Computed values

As measured, unstrained InNi3 (P63/mmc) has a band gap of 0 eV (a metal, no gap). HSE06 hybrid DFT predicts that D019 InNi3 (+4.5% biaxial strain in the (0001) plane) has a calculated band gap Eg of 0.00 eV. MEAM (force field) gives tetragonal Al5Ni4Ti (P4/mmm, tetragonal) (+2% biaxial strain in the (001) plane, other dimensions held) (remark: doubtful: it relaxed to a cell whose proportions differ from the given one's by over 8%) a strain energy of 9.708 meV/atom and an average in-plane normal stress (+ tensile, − compressive) of 5.767 GPa. TASK predicts that rhombohedral BiInSe2 (R3m, rhombohedral) (+1.5% uniaxial strain along [1-100]) has a reciprocal of the direction-averaged inverse hole effective mass of 0.222 m0. PET-MAD-S 1.6 (machine-learned potential) predicts that tetragonal Be2Hg3SSe4 (I-4m2, tetragonal) has an E_form of -0.48 eV per atom.